Simulation summary

Task: estimate the PBEsol result for CdZn₃SeTe₃ (space group Pmm2, no. 25) (lattice parameters set to MgZn₃SeTe₃ values) (remark: without LO-TO splitting).
Answer: highest zone-center phonon frequency 207 cm⁻¹

In the lab, unstrained CdS (F-43m) shows a band gap of 2.5 eV.
Q: What does DD-PBE0 give for hawleyite (CdS) (+2% (111) biaxial strain)?
A: The calculated band gap is 1.93 eV.

Q: What does r2SCAN+D3(BJ) give for RbKNaF₃ (space group Imm2, no. 44) (remark: doubtful: it includes the strain energy of another functional's geometry)?
A: The energy of mixing from RbNa2F3 and RbK2F3 in the Immm structure is 28.60 meV/atom.

Task: estimate the r2SCAN+SOC result for MgNi2AuN (space group P4/mmm).
Answer: calculated band gap 0.00 eV